Simulation summary

| Compound | Symmetry | System | Method | Remark | Result | measured |
|---|---|---|---|---|---|---|
| wurtzite MgSe | P63mc | +2.4% biaxial strain in the (10-10) plane | PET-MAD-S 1.6 (machine-learned potential) | - | cell volume per atom 27.0 Å³ per atom | - |
| copper indium tin telluride CuInSnTe4 | No. 82 | - | GGA-PBEsol | - | K0 26 GPa | - |
| SnSiSSe3 | Cm | - | r2SCAN+D3(BJ) | - | cell length a 6.247 Å; cell length b 3.608 Å; cell parameter along the c axis 12.28 Å; crystal density 4.990 g/cm3; mean nearest-neighbour distance 2.547 Å; average distance d_avg from Si to the 6 nearest atoms 2.506 Å | - |
| KNaLi2Be4P4 | C2/m | - | PET-OMAD-S+D3(BJ) (machine-learned potential) | - | G_VRH 45.19 GPa; E_Hill 107.5 GPa; ω_max(Γ) of the simulation cell 696.9 cm⁻¹; energy relative to the composition-weighted average of NaLiBe2P2 and KLiBe2P2 in their P-3m1 forms 11.29 meV atom⁻¹; VRH Poisson's ratio 0.189; longitudinal sound speed in the polycrystalline material 7.386 km s⁻¹ | - |
| BaSr2CaSe3S | Pm | - | r²SCAN | - | crystal density 4.239 g/cm3; mean nearest-neighbour distance 3.066 Å; cell length a 7.630 Å; cell length b 4.421 Å; cell parameter along the c axis 7.641 Å; conventional-cell β 109.1 degrees | - |
| Nb3Sb | Pm-3n | at 8 GPa | OFR2 | - | cell volume per atom 17.4 Å³ per atom | Nb3Sb (Pm-3n) at ambient pressure: volume 18.19 Å³/atom (diffraction) |
| magnesium gallium sulfide MgGa2S4 | No. 63 | - | HSE | doubtful: it includes the strain energy of another functional's geometry | ΔEf -0.81 eV per atom | - |
| rhombohedral CuScO2 | - | uniaxially strained by -0.8% along [1-100] | rVV10 | - | strain energy 0.541 meV atom⁻¹; σ_uniaxial (tensile > 0) -1.384 GPa | - |